PBEsol gives vacancy-ordered double perovskite Cs2SnBr6 an atomic volume of 35 Å3/atom.
MACE-MPA-0+D3(BJ) (machine-learned potential) predicts that Hf2ZrS4Se2 (Cm) has an atomic volume of 23 Å3/atom.
PBEsol predicts that ordered CdS0.25Se0.5Te0.25 (Cm) has an atomic volume of 29 Å3/atom.
HSE06 gives YLuZr (P3m1) an atomic volume of 29 Å3/atom.
PBEsol predicts that ordered Ba0.5Sr0.5ZrO3 (R3) has an atomic volume of 15 Å3/atom.
PET-OMat-S (machine-learned potential) gives TiPd2In (Fm-3m) an atomic volume of 17 Å3/atom.
PBEsol+D3 predicts that KNa2ZnH5 (Immm) (-1% biaxial strain in the (001) plane) has an atomic volume of 12 Å3/atom.
PET-OMAD-S (machine-learned potential) predicts that α-quartz SiO2 (P3221) ((0001) in-plane biaxial strain of -1%) has an atomic volume of 13 Å3/atom. Measurements on unstrained SiO2 (P3221) find a volume of 12.54 Å³/atom (diffraction).
r2SCAN gives ordered In0.2Al0.8P0.4Sb0.6 (Cm) an atomic volume of 26 Å3/atom.
PET-OMAD-S (machine-learned potential) predicts that Ba3V2O8 (R-3m) (+0.75% uniaxial strain along [1-100]) has an atomic volume of 16 Å3/atom. In the lab, unstrained Ba3V2O8 (R-3m) shows a volume of 15.88 Å³/atom (diffraction).
LDA predicts that Ta2Nb2CN (P3m1) has an atomic volume of 13 Å3/atom.
PBEsol predicts that zinc-blende HgSe (-1% uniaxial strain parallel to [111]) has an atomic volume of 29 Å3/atom. Measurements on unstrained HgSe (F-43m) find a volume of 28.07 Å³/atom (diffraction).
PET-OMat-S (machine-learned potential) predicts that SrNiZnAl2 (I4mm) has an atomic volume of 19 Å3/atom.
r2SCAN predicts that LaScZn2 (P4/mmm) has an atomic volume of 22 Å3/atom.
PBEsol gives ordered Sn0.25Ge0.75 (Imm2) an atomic volume of 26 Å3/atom.
r2SCAN gives ordered Ag2Si0.5Ge0.5Te3 (Cm) an atomic volume of 31 Å3/atom.
HSE06 gives MoTi3C2Si2 (Pmm2) an atomic volume of 13 Å3/atom.
r2SCAN+SOC predicts that ordered Sr0.5Ca1.5Li (P4mm) has an atomic volume of 38 Å3/atom.
PET-OMAD-S (machine-learned potential) predicts that Ti3InZn2 (P4/mmm) has an atomic volume of 16 Å3/atom.
PBEsol predicts that ZnBeAsH (P3m1) has an atomic volume of 12 Å3/atom.
PET-OMat-S (machine-learned potential) gives In2GaNSb2 (P-4m2) an atomic volume of 26 Å3/atom.
PBEsol+D3(BJ) gives Mg2CdZnSe4 (P3m1) an atomic volume of 25 Å3/atom.
SevenNet-l3i5 (machine-learned potential) gives GdCuMnGe2 (I-4m2) (-3.6% biaxial strain in the (100) plane) an atomic volume of 17 Å3/atom.
BEEF-vdW predicts that 1T-ZrTe2 (P-3m1) (+2% uniaxial strain along [11-20]) has an atomic volume of 32 Å3/atom.